Calculated properties

Compound & Symmetry & System & Functional & Remark & Result & observed \\
\hline
pre-perovskite TiPbO$_3$ & I4/m & (001) in-plane biaxial strain of +2% & CHGNet 0.3.0 (machine-learned potential) & - & atomic volume 16 Å3/atom & unstrained TiPbO3 (I4/m): volume = 14.65 Å³/atom (293 K, diffraction) \\
Ga3AlP4 & Cm & -2% biaxial strain in the (010) plane & HSE06@PBE & - & computed bandgap 1.9 eV & - \\
ZnSiO$_3$ & Imm2 & - & GGA-PBE & - & conduction-band effective mass 0.33 m_e & - \\
ZnPbH$_4$ & P4/mmm & - & GGA-PBEsol & - & electronic DOS in a window of about ±0.2 eV centered on the Fermi energy 0.159 states/eV per atom & - \\
NiAgLiTe$_2$ & C2/m & - & r²SCAN & - & electronic DOS in a window of about ±0.2 eV centered on the Fermi energy 0.534 states/eV per atom & - \\
cuprite (Cu$_2$O) & - & (001)-plane biaxial strain: +2.4%, cell clamped out of plane & GGA-PBEsol & - & strain-induced change in total energy 8.867 meV atom⁻¹; average in-plane stress (tensile positive) 5.712 GPa & - \\
Al$_2$CuNi & P4/mmm & (001)-plane biaxial strain: +3.6%, cell clamped out of plane & PW91 & - & electronic DOS in a window of about ±0.2 eV centered on the Fermi energy 0.267 states/eV per atom; avg. Fermi velocity v$_F$ 8.621 10⁵ m/s; strain-induced change in total energy 27.97 meV atom⁻¹; average in-plane stress (tensile positive) 8.869 GPa & - \\
rock salt CdO & - & - & GGA-PBE & - & a-axis length 4.783 Å; density ρ 7.796 g/cc; mean NN distance 2.391 Å; shortest center-to-vertex distance in the O coordination polyhedron 2.391 Å; distance from oxygen to the furthest atom in its first coordination sphere 2.391 Å & a = 4.695 Å (298 K), density = 8150 kg/m³, or 8.15 g/cm³ (cubic, 298 K) \\
NiCo$_4$Si$_{10}$ & I4/mmm & (110) in-plane biaxial strain of -3% & GGA-PBEsol & - & atomic volume 12 Å3/atom & - \\
Cu$_2$La & P6/mmm & P = 1 GPa & GGA-PBE & - & electronic DOS in a window of about ±0.2 eV centered on the Fermi energy 0.646 states/eV per atom; avg. Fermi velocity v$_F$ 5.195 10⁵ m/s & - \\
Ag$_5$Ba & P6/mmm & (0001) in-plane biaxial strain of -1.6% & GGA-PBEsol & - & a-axis length 5.641 Å; c-axis lattice parameter 4.640 Å; density ρ 8.789 g/cc; mean NN distance 2.898 Å; shortest center-to-vertex distance in the Ba coordination polyhedron 3.257 Å; distance from barium to the furthest atom in its first coordination sphere 3.652 Å & unstrained Ag5Ba (P6/mmm): a = 5.803, c = 4.612 Å (diffraction) \\
MoCrO$_6$ & - & nanosheet, ε$_{biax}$ = -1% in plane & r²SCAN & - & directionally averaged hole effective mass (harmonic mean) 1.104 m_e & - \\
TiTaSi2 & Pmm2 & - & r²SCAN & doubtful: it includes the strain energy of another functional's geometry & heat of formation -0.4 eV/atom & - \\
Al$_2$InN$_3$ & P3m1 & - & PET-MAD-S 1.6+D3(BJ) (machine-learned potential) & - & atomic volume 12 Å3/atom & - \\
MgTa$_3$ & Pm$\bar{3}$n & - & GGA-PBEsol & - & electronic DOS in a window of about ±0.2 eV centered on the Fermi energy 1.325 states/eV per atom & - \\
MgGeNP & P3m1 & uniaxial [11$\bar{2}$0] strain of -1% & HSE06@PBE & - & computed smallest direct gap 2.670 eV & - \\
RuFeCTe & - & sheet & GGA-PBE & - & net magnetization 0.4 μB/atom & - \\
Co$_2$LiO$_3$ & C2/c & - & GGA-PBEsol & - & net magnetization 0.5 μB/atom & - \\
Hf3Co3GeSi2 & P-6 & - & GGA-PBE & - & electronic DOS in a window of about ±0.2 eV centered on the Fermi energy 0.645 states/eV per atom & - \\
ordered AlP$_{0.5}$As$_{0.5}$ & R3m & P = 3 GPa & GW (G0W0@PBE) & - & computed bandgap 2.0 eV & - \\
HfZr2SiO8 & C2/m & -1% uniaxial strain along [100] & GGA-PBEsol & - & distance from oxygen to the furthest atom in its first coordination sphere 2.114 Å; mean ε$_{trans}$ 0.335 % & - \\
ScBN$_2$ & R3 & - & GGA-PBEsol & - & computed bandgap 0.6 eV & - \\
SnRuSr$_2$O$_6$ & P4/mmm & - & SevenNet-l3i5 (machine-learned potential) & without LO-TO splitting & top zone-centre optical mode 722 1/cm & - \\
Ti3NiSi4 & Pm & - & GGA-PBEsol & - & shortest center-to-vertex distance in the Si coordination polyhedron 2.275 Å; distance from silicon to the furthest atom in its first coordination sphere 2.842 Å & - \\
chalcopyrite MgSiN$_2$ & - & uniaxial strain ∥ [110]: -2.25%, transverse dimensions constant & GGA-PBE & - & strain-induced change in total energy 5.614 meV atom⁻¹; tension-positive uniaxial stress -7.319 GPa & - \\
In$_4$Ag$_6$AuCu & Cm & - & GGA-PBEsol & - & heat of formation -0.1 eV/atom & - \\
TaScBa$_2$O$_6$ & P4/mmm & - & MACE-MPA-0 (machine-learned potential) & - & elastic stiffness coefficient c$_{44}$ 87.29 GPa; VRH Poisson's ratio 0.244; longitudinal acoustic velocity (polycrystalline average) 6.266 km s⁻¹; transverse elastic wave velocity in the polycrystal 3.647 km s⁻¹; Debye temperature (elastic) 494.1 K & - \\
Zr$_3$Si$_3$N$_8$ & R3 & (0001) in-plane biaxial strain of -2.4% & GGA-PBEsol & - & a-axis length 8.961 Å; c-axis lattice parameter 6.790 Å; density ρ 4.958 g/cc; mean NN distance 1.805 Å; shortest center-to-vertex distance in the Si coordination polyhedron 1.709 Å; distance from silicon to the furthest atom in its first coordination sphere 1.798 Å & - \\
ordered Mg$_{0.25}$Zn$_{0.75}$O & P3m1 & uniaxial [0001] strain of -3% & GGA-PBE & doubtful & ε$_∞$ (isotropic average) 4.398 & - \\
VOCl & - & nanosheet & PW91 & - & net magnetization 0.7 μB/atom & - \\
InAuMn$_2$ & P4/mmm & (110) in-plane biaxial strain of -1% & GGA-PBE & - & atomic volume 17 Å3/atom & - \\
Sb2TiAlO6 & I4/m & at 12 GPa & GGA-PBE & - & electronic DOS in a window of about ±0.2 eV centered on the Fermi energy 0.298 states/eV per atom & - \\